DFT results

r2SCAN+rVV10 run on monoclinic LuScSi2O7 (#5), point defect P_{O} (site 3 of 4), sublattice concentration 1/21 finished: computed largest eigenvalue gap in the neighborhood of the Fermi level = 2.472 eV, computed occupied-unoccupied gap = 1.433 eV
DFT (PBEsol) run on monoclinic AlBN2 (010) (#8), 4.0 Å slab finished: IP = 4.83 eV
HSE06@PBE run on orthorhombic Sn2S3Se (110) (#44), 10.5 Å slab finished: electron affinity χ = 4.93 eV
hybrid DFT (HSE06) run on WMoSe4 (Pmmn), sheet, 1 layer finished: computed min. direct gap = 2.059 eV; vs experiment: bulk WMoSe4 (alloy, P63/mmc): smallest direct gap 1.56 eV (optical absorption at room temperature)
DFT (LDA) run on MnS (R-3m) finished: highest spin magnetic moment among all atomic sites = 3.975 μB; vs experiment: MnS (α, Fm-3m): ordered moment 5 μB (for Mn, 4.2 K)
DFT (PBE) run on hexagonal Ge3Si3N8 (#174), point defect S_{N} (next to 3 Ge), sublattice concentration 1/16 (remark: doubtful: it includes the strain energy of another functional's geometry) finished: substitution energy = 3.30 eV
DFT (LDA) run on MgO (Fm-3m), (110) surface, 4.5 Å film finished: specific surface energy = 2.85 J m⁻²; vs experiment: MgO (Fm-3m): mean surface energy 1 J/m² (298 K, in vacuum)
DFT (PBEsol) run on cubic Ca2Si (dicalcium silicide) (#225) finished: mean atomic volume = 30.0 A^3/atom
DFT (PBE) run on rhombohedral LiMg2Pt (#166), point defect Pd_{Pt}, 12.5% Pd-doped, under +2% (111) epitaxial strain finished: unit-cell parameter a = 4.633 Å, lattice parameter c = 11.04 Å, average nearest-neighbor distance at the 8-coordinate dopant site = 2.836 Å, relative change in mean atomic volume = 0.042 %
WC run on Yb2SO (P4/mmm) (remark: doubtful: it includes the strain energy of another functional's geometry) finished: mixing energy relative to YbO and YbS in the Fm-3m structure = 232.8 meV atom⁻¹
DFT (PBE) run on orthorhombic MoGeSi (010) (#65), 16.2 Å slab finished: mean density of states in a window of roughly ±0.2 eV centred on EF = 0.325 states/eV per atom
DFT (LDA) run on monoclinic TiTaGe2Si2 (100) (#5), 10.6 Å slab finished: work function Φ = 4.54 eV
MACE-MPA-0 (machine-learned potential) run on Mg2Hf2ZrTiO10 (Cm) finished: bulk modulus B0 = 133 GPa
DFT (PBEsol) run on monoclinic ZrTi3S8 (#8) finished: mean atomic volume = 20.3 A^3/atom
DFT (PBE) run on tetragonal Si2GeSn (#115), point defect Sb_{Si}, sublattice concentration 1/16 finished: unit-cell parameter a = 4.165 Å, lattice parameter c = 5.887 Å, average nearest-neighbor distance at the 4-coordinate dopant site = 2.770 Å, relative change in mean atomic volume = 2.562 %
revPBE run on orthorhombic TiGeO4 (010) (#65), 16.3 Å slab finished: electron affinity χ = 6.37 eV
DFT (PBEsol) run on HfMoO5 (Pmn21), (100) surface, 5.7 Å film finished: specific surface energy = 0.39 J m⁻²
HSE06@PBE run on monoclinic ZnPS3 (#12), 2D sheet, 2-layer stack finished: electron affinity χ = 3.43 eV
DFT (PBEsol) run on cinnabar-type cadmium telluride, point defect Mn_{Cd}, 8.33% Mn-doped finished: total spin moment per cell = 5 μB, highest spin magnetic moment among all atomic sites = 4.164 μB
DFT (LDA) run on tetragonal Re2B (#140) finished: mean density of states in a window of roughly ±0.4 eV centred on EF = 0.467 states/eV per atom
GLLB-SC run on monoclinic Hf2SSe3 (#6) finished: conduction-band effective mass = 0.53 mₑ
rev-vdW-DF2 run on rhombohedral germanium selenide, 2D sheet, 3-layer stack finished: cleavage energy Ecl = 0.89 J m⁻²
DFT (PBE) run on TaC (tantalum carbide), slab cut parallel to the (110) plane, ca. 8 Å thick, outermost tantalum exchanged for titanium finished: work function Φ = 3.76 eV
PBE+D3(BJ) run on hexagonal SnSSe (#186), 2D sheet, 2-layer stack (remark: doubtful) finished: electron affinity χ = 5.53 eV